ZnO in P63/mmc by PET-MAD-S 1.6+D3(BJ) (machine-learned potential) => relative energy vs. the sphalerite-type polymorph 295.6 meV atom⁻¹
InGa2AlS6 in R3 by PBE+D3(BJ) => hole effective mass (harmonic mean over directions) 0.641 m0
NbNO in I41md, +2% [110] uniaxial strain by HSE06@PBE => calculated smallest direct gap 2.840 eV; vs measured: NbNO (P21/c): band gap 2.1 eV (film)
YSeH in P-6m2 by PBEsol => calculated smallest direct gap 1.765 eV
In2PAs in P213 by PET-OMAD-S (machine-learned potential) => heat of formation -0.1 eV per atom
AlCuLa2 in P4/mmm, -1% [001] uniaxial strain by PBE => unit-cell parameter a 3.682 Å, c lattice constant 7.654 Å, crystallographic density Dx 5.895 g/cc, avg. NN distance rNN 3.211 Å, shortest center-to-vertex distance in the La coordination polyhedron 3.191 Å, first-shell La bond distance (max.) 3.963 Å
VNbHf2O8 in Cmm2 by LDA => maximum atom-resolved spin moment 1.617 Bohr magnetons
Rb2FBr in P4/mbm, -1% [100] uniaxial strain by WC => volume per atom 29 Å^3/atom